At the r2SCAN, against HSE06's band edges level, interstitial H in YAgTe2 [P3m1] shows a donor depth below E_c of 1.12 eV, an acceptor level of interstitial hydrogen above the valence-band maximum of 0.66 eV and a deepest defect level measured from the nearest band edge of 0.66 eV.

According to r2SCAN+rVV10, GaCl₂ [Pnna, no. 52] has a m*_DOS,e of 0.94 mₑ, a smallest principal value of the conduction-band effective mass tensor of 0.79 mₑ, a largest principal value of the conduction-band effective mass tensor of 1.29 mₑ, a splitting between the lowest and next conduction bands at the conduction band minimum of 0.33 eV, a valence-band DOS effective mass of 5.09 mₑ and a smallest principal effective mass of holes of 1.32 mₑ.

Measurements on CaPdF4 (I4/mcm) find a density of 4.58 g/cm³ (KBrF4 type, X-ray). At the r²SCAN level, CaPdF₄ [I4/mcm, no. 140] shows a D_calc of 4.59 g cm⁻³, an energy above the lowest-energy combination of other phases of 7 meV per atom and an E_coh of 4.44 eV per atom.

In experiments on BaAg (Pnma), the density is 5.68 g/cm³ (FeB type, X-ray diffraction). At the GGA-PBEsol level, BaAg [Pnma, no. 62] shows a D_calc of 6.00 g cm⁻³ and an electronic DOS g(E_F) of 0.66 per eV per atom.

At the GGA-PBE level, NiAs-type NbS(112̄0) surface shows a workfunction of 3.91 eV.

At the a Pourbaix diagram (r2SCAN, with tabulated energies of ions and oxides) level, SmCu2Si2 [I4/mmm] (pH: 7) shows a ΔG_pbx (pH 7, 0 V) of 2.19 eV per atom, a dissolved plus gaseous atom fraction on an O- and H-free basis (pH = 7, E = 0 V) of 60 % and a V(O-containing solid products)/V(parent) at pH 7, E = 0 V of 0.0.

According to VASP (PBEsol with hybrid band edges), MoTe2 with 10% MoSe2, doped with 10^20.2 cm⁻³ Nb, grown at 675 °C with anion share 0.6 and 10^−0.5 bar of hydrogen, annealed at 650 °C has a log10 of the hole concentration in cm⁻³ of 19.64, an acceptor ionization energy of 0.114 eV, a base-10 logarithm of the equilibrium solubility in cm⁻³ of 21.15 and a thermodynamic supersaturation of -0.280 eV.

When ScFe4Al8 (I4/mmm) is measured, the ordered moment is 1.23 μB (single crystal, for Fe, 8 K, single-crystal neutron diffraction). At the r²SCAN level, ScFe₄Al₈ [I4/mmm, no. 139] shows a maximum magnetic moment on an individual atom of 1.93 μ_B, a volume magnetization μ_0M of 0.42 T, a spin polarization ratio at the Fermi energy (absolute value) of 44 % and an energetic preference for ferromagnetism over the lowest-lying alternative ordering of 9 meV per magnetic atom.

At the r2SCAN+rVV10 level, CsPaO3 [C2/m] shows a formation energy from the elements of -3.27 eV per atom.

According to r²SCAN, TbCoGe3 [Cmmm] has a D_calc of 8.08 g cm⁻³, an energy above the lowest-energy combination of other phases of -12 meV per atom and an electronic DOS g(E_F) of 0.53 per eV per atom.

At the DFT code (PBE) level, Ag₃Pd/Au/Ag(111) at 150 °C shows a minimum exchange energy with the second layer of -0.59 eV, a ΔE_ads(CO) of -1.37 eV and a stretching frequency ν(C–O) for top-site CO of 2034 cm⁻¹.

At the r2SCAN+U, at the ground state's structure level, RbKSi₂H₆ [R3̄m, no. 166] shows a Eu²⁺ 5d level depth below the CBM (est.) of 1.33 eV.

According to VASP (PBEsol with hybrid band edges), WS₂ with 10^18.7 tantalum dopant atoms per cubic centimetre, synthesized at 700 °C with the anion share set to 0.1 has a log10 of the hole concentration in cm⁻³ of 17.37, an acceptor ionization energy of 0.203 eV, a base-10 logarithm of the equilibrium solubility in cm⁻³ of 20.47 and a thermodynamic supersaturation of -0.688 eV.

According to GGA-PBE, ThGa₂(111) surface [P4/nmm, no. 129] has a workfunction of 3.73 eV.

According to r2SCAN+rVV10, KPtH(110) surface [I4/mmm, no. 139] (remark: perhaps lowered by a distortion) has a surface energy σ of 0.32 J m-2.

According to r²SCAN, Fe₅Sb₄ [Imm2, no. 44] has a net magnetic moment μ of 1.32 Bohr magnetons per atom.

At the r²SCAN level, the (0001) surface of AgAlTi2O6 [R-3] shows a surface energy σ of 0.61 J m-2.

According to PBEsol interface line-up with HSE06 oxide band edges, HfN/HfO₂ (2.6 nm)/SiO₂ (0.4 nm) with 2 N in the oxygen plane has an effective work function (EWF) of 4.12 eV.

According to VASP (PBE), F/H co-terminated diamond (111) (66.7% F, 33.3% H, ε = −3%) has a reaction energy for surface grafting of 0.750 eV per site.

At the r²SCAN level, ZnSb2O4 [P42/mbc] shows a D_calc of 5.68 g cm⁻³, an energy above the lowest-energy combination of other phases of -9 meV per atom and an E_coh of 4.01 eV per atom.

According to PET-MAD, the (111) surface of ScIrSb [F-43m] has an E_ads(CH₄, molecular) (MLIP energies and geometries) of -0.46 eV and a co-adsorption energy of neighbouring CH₄ fragments from a machine-learning interatomic potential at its own optimised geometries of -0.55 eV.

In experiments on YAlO3 (orthorhombic distorted perovskite (Pbnm), Pnma), the electronic permittivity is 3.7 (single crystal, along c, 300 K, spectroscopic ellipsometry). According to r²SCAN, YAlO₃ [R3̄c, no. 167] has a clamped-ion permittivity ε_∞ computed with the r2SCAN functional of 3.95.

At the r2SCAN+rVV10 level, UMoO4F4 [P321] shows a calculated E_gap of 2.75 eV.

At the r²SCAN level, AgCdSb₂O₇ [P4̄m2, no. 115] shows a maximum magnetic moment on an individual atom of 0.43 μ_B, a volume magnetization μ_0M of 0.00 T and an energetic preference for ferromagnetism over the lowest-lying alternative ordering of -1 meV per magnetic atom.

At the r2SCAN+rVV10 level, ordered ZnTe₀.₅Se₀.₅(100) surface [P4̄m2, no. 115] shows a semilocal ionisation potential IP = E_vac − E_V of 5.50 eV and an electron affinity (semilocal DFT) of 3.99 eV.

According to r²SCAN, TiN: the TiN(001) surface with 2 O and 1 H added, and 1 N removed, structure 9b306c has a net change in energy since the start of -0.44 eV.

According to r2SCAN+rVV10, apatite-type Pb₅V₃O₁₂Cl has a net magnetic moment μ of 0.00 Bohr magnetons per atom.

At the r²SCAN level, V₃B₂ [P4/mbm, no. 127] shows a net magnetic moment μ of 0.00 Bohr magnetons per atom.

At the r²SCAN level, ScRh₃V₄O₁₆ [C2/m, no. 12] shows a net magnetic moment μ of 0.00 Bohr magnetons per atom.

According to optB86b-vdW, AgGaP2S6 [C2] has a net magnetic moment μ of 0.00 Bohr magnetons per atom.

According to GGA-PBE, ZrNi₂As [Fm3̄m, no. 225] has a net magnetic moment μ of 0.00 Bohr magnetons per atom.

According to r²SCAN, V₃B₅As [P3̄m1, no. 164] has a D_calc of 5.33 g cm⁻³, an E_coh of 6.00 eV per atom and an electronic DOS g(E_F) of 0.444 per eV per atom.